When the (10-11) surface of SrAs2O6 (P63/mcm) (7.9 Å film) is calculated with r²SCAN, the electron affinity is 3.6 eV. We ran r²SCAN on Bi2MoO6 (Aea2) and found that its volume is 14 Å³/atom. As measured, Bi2MoO6 (Pca21) has a volume of 13.62 Å³/atom (diffraction). We ran r²SCAN on Pb2Sn8Se5Te5 (#1) and found that its theoretical gap between filled and empty levels is 0.171 eV. We ran r²SCAN on Au5Cu4 (#139) and found that its density of states within about 0.2 eV of the Fermi level is 0.265 states/eV per atom. When the neutral point defect V_Pt in MgPt2Al (#139) (periodic cell with 32 atoms) is calculated with optB88-vdW, the density of states within about 0.4 eV of the Fermi level is 0.312 states/eV per atom. We ran HSE on the (110) surface of Sc4TiIr5 (P4/mmm) (4.4 Å film) and found that its work function is 4.0 eV. When Ca2HgI4 (#166) is calculated with evGW0@r2SCAN, the theoretical widest gap near the Fermi level is 5.576 eV and the theoretical gap between filled and empty levels is 5.576 eV. We ran rVV10 on the point defect Au_Sb in tetradymite-type Sb2SeTe2 (#166) (1 in every 14 substituted) and found that its substitution energy is 1.3 eV. When a 2D slab of GeP (#160) (1-layer) is calculated with rVV10, the electron affinity is 4.6 eV. When the (100) surface of tetragonal CsAuBr3 perovskite (I4/mmm) (15.3 Å film) is calculated with GGA-PBEsol, the theoretical smallest direct gap is 0.879 eV. Experimentally, bulk CsAuBr3 (I4/mmm) has a band gap of 1.6 eV (optical measurement). We ran HSE on the (001) surface of Mg5Pt2 (C2/c) (3.7 Å film) and found that its theoretical band gap is 0.0 eV. We ran DFT-LDA on ZnSiO3 (#62) (remark: doubtful: it includes the strain energy of another functional's geometry) and found that its energy of formation is -2.4 eV/atom. When ZnSiO3 (phase not stated) is measured, the formation enthalpy is -294.6 kcal/mol (298 K).